Calculated properties

Crystal, Space group, Theory, Remark, Theoretical band gap [eV], experiment
Na3LuF6, R3, DD-r2SCANH with spin-orbit coupling, -, 12.82, -
Rb2SnP2, Ibam, hybrid DFT (HSE06), -, 1.98, -
AgMg31O32, P4/mmm, r2SCAN0, -, 2.91, -
monoclinic lanthanum phosphate, -, hybrid DFT (HSE06), -, 7.49, optical gap = 8.0 eV (host exciton creation energy near 10 K)
Ca3Ir(CN)3, P6_3/m, hybrid DFT (HSE06), -, 1.43, -
BiAl7C32N16H32Br24, C2, hybrid DFT (HSE06), -, 2.87, -
Sc16Ge15O50(CO6), R-3m, hybrid DFT (HSE06), -, 4.96, -
MgZn3Se4, I-42m, evGW0, -, 3.37, -
BaMg2Sb2, P-3m1, hybrid DFT (HSE06), -, 1.37, -
Li2RhCu, Pmmm, r2SCAN+rVV10, -, 0.00, -
Sc16Ge7BSe32, P-43m, HSEsol, -, 0.00, -
Zr3Zn3C, Fd-3m, DFT (r2SCAN), -, 0.00, -
Ba2CdAs2, Cmc2_1, HSE06+D3, -, 1.18, -
CuSbAs2, I-42d, HSE06+D3, without spin-orbit coupling, 0.06, -
Pr2Mn3Cu9Sb7, P-6, DFT (r2SCAN), 4f levels left out, 0.00, -
Ba2Si5N8, Pmn2_1, hybrid DFT (HSE06), -, 4.12, "optical gap = 4.0 eV (approximate, reflection spectra)"
GdSbO4, C2/c, hybrid DFT (HSE06), -, 4.04, -
CsLaZnTe3, Cmcm, DD-r2SCANH with spin-orbit coupling, -, 2.55, "band gap = 2.12 eV (orthorhombic, approximate)"
Ta2Mn, I4/mmm, DFT (r2SCAN), -, 0.00, -
As2TeSe2, R-3m, hybrid DFT (HSE06), -, 0.46, "As2TeSe2 (amorphous): optical gap = 1.0 eV (298 K, glass; edge at 15% transmission, 0.178 cm thick (absorption about 8 cm-1), optical transmission)"
Bi2Si3O9, P6_3/m, hybrid DFT (HSE06), -, 5.03, -
KAg7(P2O7)4, C2, hybrid DFT (HSE06), -, 0.93, -
Mg4HgS5, Cmc2_1, hybrid DFT (HSE06), -, 3.33, -
Ir2S7, Pmmn, G0W0 with spin-orbit coupling, -, 1.88, -